First-principles data

According to PBE+D3(BJ), monoclinic Ta2O5 (P2_1/m, #11) has a computed lowest direct band-gap energy E_dir of 3.264 eV. When Ta2O5 (Amm2) is measured, the band gap is 4.0 eV (powder, diffuse reflectance).
According to PBE, rhombohedral CoAlO3 (R-3, #148) has a computed lowest direct band-gap energy E_dir of 1.333 eV.
At the B3LYP level, orthorhombic AgHg2GaS4 (Pmn2_1, #31) shows a computed lowest direct band-gap energy E_dir of 1.578 eV.
At the HSE06@PBE level, orthorhombic Sn2CO6 (C222, #21) shows a computed lowest direct band-gap energy E_dir of 3.388 eV.